Calculated properties

Formula; Symmetry; System; Theory; Remark; Result; lab value
ZnTlAlSe3Te; P1; -; DFT-PBEsol; -; electron effective mass 0.08 m_e; -
Ta2TiCo9; P-3m1; +3% biaxial strain in the (0001) plane; r2SCAN+SOC; -; calculated band gap 0.00 eV; -
Sc2BiLaO6; R3, No. 146; -; DFT-PBEsol; -; calculated smallest direct gap 2.982 eV; -
rhombohedral BN; -; -; r2SCAN+rVV10; -; volume 8.7 Å³/atom; BN (F-43m): volume 5.91 Å³/atom (diffraction)
MoZrN; P4/nmm, No. 129; -0.5% strain applied along the [110] axis; DFT-PBEsol; -; "density of states within about 0.2 eV of the Fermi level 0.423 states/eV per atom; Drude plasma energy (mean over directions) 5.180 eV; resistivity times mean free path, ρλ (mean over directions) 11.53 10⁻¹⁶ Ω m²; energy relative to the unstrained cell 0.490 meV/atom; uniaxial stress, positive in tension -2.401 GPa"; -
HfTe2; P63mc, No. 186; P = 1.5 GPa; r2SCAN+D3(BJ); -; lowest optical phonon at the zone centre (negative if imaginary) 20.61 cm⁻¹; -
MgZn2As2; C2/m; -; DFT-PBEsol; -; volume 18.7 Å³/atom; -
Cd2Pb2S3Se; Pmm2; -; DFT-PBEsol; -; volume 30.3 Å³/atom; -
Cu4As; I4/m, No. 87; -; SOGGA; -; calculated band gap 0.00 eV; -
Al3BN2P2; P-4m2; -; rSCAN; doubtful: it includes the strain energy of another functional's geometry; formation energy -0.89 eV/atom; -
AuK4HCl2; P2/m, No. 10; -; DFT-HSE06; -; calculated band gap 3.47 eV; -
SnPbGe3Si3; Pm; -; optB88-vdW; -; density of states within about 0.4 eV of the Fermi level 0.109 states/eV per atom; -